Calculated properties

1. CsCuSe4 (space group P212121): DFT-PBEsol computed largest energy gap near the Fermi level 0.751 eV, computed HOMO-LUMO energy gap ΔEHL 0.751 eV
2. PbFCl-type CaHCl (space group P4/nmm): DFT-HSE06 computed largest energy gap near the Fermi level 4.975 eV, computed HOMO-LUMO energy gap ΔEHL 4.975 eV
3. rhombohedral KNbO3 (space group R3m), Se_O, 1/21 substitution: mBEEF computed largest energy gap near the Fermi level 1.916 eV, computed HOMO-LUMO energy gap ΔEHL 1.916 eV
4. InAl7N8 (space group Pm), As_N (site 5 of 8), 1/16 substitution: PBEsol+D3(BJ) computed largest energy gap near the Fermi level 1.581 eV, computed HOMO-LUMO energy gap ΔEHL 1.581 eV
5. ZnIr2Se4 (space group I41/amd): r2SCANh computed largest energy gap near the Fermi level 1.518 eV, computed HOMO-LUMO energy gap ΔEHL 1.518 eV
6. LaAuSb (space group P63/mmc), Bi_Sb, 1/12 substitution: LC-ωPBE (remark: doubtful) computed largest energy gap near the Fermi level 2.694 eV, computed HOMO-LUMO energy gap ΔEHL 2.694 eV
7. TiSi7C8 (space group Cm), neutral Si vacancy (site 2 of 7), 32-atom cell: DFT-HSE06 (remark: doubtful: the cell, or its vacuum, may be too small for this result) computed largest energy gap near the Fermi level 1.966 eV, computed HOMO-LUMO energy gap ΔEHL 1.966 eV
8. Sr3In2As4 (space group C2/m), neutral Sr vacancy (10-fold site), 27-atom cell: DFT-HSE06 computed largest energy gap near the Fermi level 0.677 eV, computed HOMO-LUMO energy gap ΔEHL 0.000 eV
9. Ag2Al2S3Te (space group C2), Se_S (site 2 of 2), Se doping level: 8.33%: DD-r2SCANH computed largest energy gap near the Fermi level 3.049 eV, computed HOMO-LUMO energy gap ΔEHL 3.049 eV
10. Cd2Si2P3As (space group C2): DFT-HSE06 computed largest energy gap near the Fermi level 1.918 eV, computed HOMO-LUMO energy gap ΔEHL 1.918 eV
11. NaSrCuF6 (space group P312): HISS (remark: doubtful) computed largest energy gap near the Fermi level 5.077 eV
12. Si6Ge5Sn (space group Pm): DFT-HSE06 computed largest energy gap near the Fermi level 0.923 eV, computed HOMO-LUMO energy gap ΔEHL 0.923 eV
13. YSc2N3 (space group Cmcm), P substituting for N (next to 2 Sc and 3 Y), 1 in 18: DFT-r2SCAN computed largest energy gap near the Fermi level 1.377 eV, computed HOMO-LUMO energy gap ΔEHL 1.377 eV
14. orthorhombic ZnSiN2 (space group Pna21), Sn_Zn, 1/8 substitution: DFT-HSE06 computed largest energy gap near the Fermi level 2.254 eV, computed HOMO-LUMO energy gap ΔEHL 2.179 eV
15. wolframite-type MgMoO4 (space group P2/c): evGW0@r2SCAN computed largest energy gap near the Fermi level 4.570 eV, computed HOMO-LUMO energy gap ΔEHL 4.570 eV; vs experiment: MgMoO4 (C2/m): optical gap = 4.97 eV (the energy at which the edge's Urbach tails converge, from 100 to 500 K, by optical absorption, on a single crystal)
16. CdZnSeTe (space group Pmn21): r2SCAN-L computed largest energy gap near the Fermi level 0.741 eV, computed HOMO-LUMO energy gap ΔEHL 0.741 eV
17. Fr2ScInCl6 (space group Fm-3m), neutral Cl vacancy, 30-atom cell: DFT-HSE06 computed largest energy gap near the Fermi level 2.403 eV, computed HOMO-LUMO energy gap ΔEHL 1.192 eV, M_tot per cell 1 μ_B, maximum atom-resolved spin moment 0.234 μ_B
18. SnPt3S8, Pt_S^0 (site 1 of 4) in a sheet, 36-site supercell: DFT-PBEsol computed largest energy gap near the Fermi level 1.433 eV, computed HOMO-LUMO energy gap ΔEHL 1.433 eV
19. Li3RuO4 (space group P2/c), V_Li^0 (site 2 of 3), 32-site supercell: DD-r2SCANH computed largest energy gap near the Fermi level 1.199 eV, computed HOMO-LUMO energy gap ΔEHL 1.199 eV, M_tot per cell 1 μ_B, maximum atom-resolved spin moment 1.711 μ_B
20. Rb2Ag2ZrS2Se2 (space group C2), Ta substituting for Zr, 1 in 4: DFT-HSE06 computed largest energy gap near the Fermi level 2.573 eV, computed HOMO-LUMO energy gap ΔEHL 0.000 eV
21. K2RuO2F4 (space group C2/m), Cl_O, 1/8 substitution: DFT (LDA) (remark: doubtful) computed largest energy gap near the Fermi level 0.572 eV
22. Al5P2As2Sb (space group R3m), Bi_P (site 1 of 2), 1/8 substitution: r2SCANh computed largest energy gap near the Fermi level 0.975 eV, computed HOMO-LUMO energy gap ΔEHL 0.975 eV
23. InGaAl3N5 (space group Cm), V_Al^0 (site 3 of 3), 30-site supercell: DFT-r2SCAN computed largest energy gap near the Fermi level 1.308 eV, computed HOMO-LUMO energy gap ΔEHL 0.350 eV
24. ZrSnPtS6 (space group P3m1): B3LYP computed largest energy gap near the Fermi level 1.708 eV, computed HOMO-LUMO energy gap ΔEHL 1.708 eV